DFT results

r2SCAN run on NaHfTaWO₈ (I4̄) finished: formation energy per atom = -2.9 eV/atom
HSE06 run on CsNa2Au3Sb2 (R-3m) finished: formation energy per atom = -0.5 eV/atom
r2SCAN+U+rVV10 run on Rb2CrMoCl6 (C2/c) finished: formation energy per atom = -1.6 eV/atom
r2SCAN+rVV10 run on Mn5As2Se2 (P3m1) finished: formation energy per atom = -0.6 eV/atom
r2SCAN run on Li₃Ba₂Mn₃As₅ (I4̄m2) finished: formation energy per atom = -0.9 eV/atom
r2SCAN+rVV10 run on CsAg₄BaTe₄ (P4/mmm) finished: formation energy per atom = -0.7 eV/atom
r2SCAN+rVV10 run on double perovskite Ca₂CrOsO₆ finished: formation energy per atom = -2.5 eV/atom
PBE run on Ca₃NTe (Pm3̄m) finished: formation energy per atom = -1.0 eV/atom
r2SCAN run on SiC (Pbca) finished: formation energy per atom = -0.2 eV/atom [lab value: SiC (phase not stated): formation enthalpy = -65.3 kJ/mol (298 K, marked uncertain)]
r2SCAN+U+rVV10 run on RbMnO₂ (Pmn2₁) finished: formation energy per atom = -1.9 eV/atom
PBEsol run on Sr₂Cu₂O₅ (Pmma) finished: formation energy per atom = -1.6 eV/atom
r2SCAN run on UMn₄P₂ (P4₂/mnm) finished: formation energy per atom = -0.6 eV/atom
r2SCAN+rVV10 run on Heusler Ni₂MnSb (Fm3̄m) finished: formation energy per atom = -0.2 eV/atom
r2SCAN run on CaSc₂ThO₆ (P2₁/m) finished: formation energy per atom = -3.8 eV/atom
r2SCAN run on CoMnSe₄ (P2/m) finished: formation energy per atom = -0.4 eV/atom
r2SCAN run on Ba₂ZnH₆ (Fm3̄m) finished: formation energy per atom = -0.5 eV/atom
r2SCAN run on LaI₃ (I4/m) finished: formation energy per atom = -1.7 eV/atom [lab value: LaI3 (Cmcm): formation enthalpy = -673.9 kJ/mol (298.15 K, calorimetric data assessed by Cordfunke and Konings)]
r2SCAN run on AgNiF₄ (P2₁/c) finished: formation energy per atom = -1.8 eV/atom
r2SCAN+rVV10 run on O1-NiO₂ (P3̄m1) finished: formation energy per atom = -0.9 eV/atom
r2SCAN+rVV10 run on KFe₂TcS₄ (Cm) finished: formation energy per atom = -0.7 eV/atom
r2SCAN run on BeB₂Se₄ (I4̄2m) finished: formation energy per atom = -0.3 eV/atom
PBE run on CsCaGeSe₃ (Cm) finished: formation energy per atom = -1.2 eV/atom
HSEsol run on LaGeCl₇ (P3̄) finished: formation energy per atom = -1.7 eV/atom
r2SCAN+rVV10 run on BeMnPN₃ (Cc) finished: formation energy per atom = -0.9 eV/atom
r2SCAN run on NbIBr₃ (C2/m) finished: formation energy per atom = -0.9 eV/atom
r2SCAN+U run on Co₃Fe₂F₁₅ (P1̄) finished: formation energy per atom = -2.3 eV/atom
r2SCAN+rVV10 run on zinc-blende HgSe finished: formation energy per atom = -0.2 eV/atom [lab value: formation enthalpy = -57.011 kJ/mol (α, 298 K)]
r2SCAN run on ScW₈N (P4/nmm) finished: formation energy per atom = -0.4 eV/atom
r2SCAN run on HgSiO₂ (Fd3̄m) finished: formation energy per atom = -2.0 eV/atom
r2SCAN run on Zr₃Te (I4̄) finished: formation energy per atom = -0.6 eV/atom
PBE run on Al₅C₃N (P6₃/mmc) finished: formation energy per atom = -0.3 eV/atom
r2SCAN+rVV10 run on LiCu₃Br₃Cl (R3m) finished: formation energy per atom = -0.7 eV/atom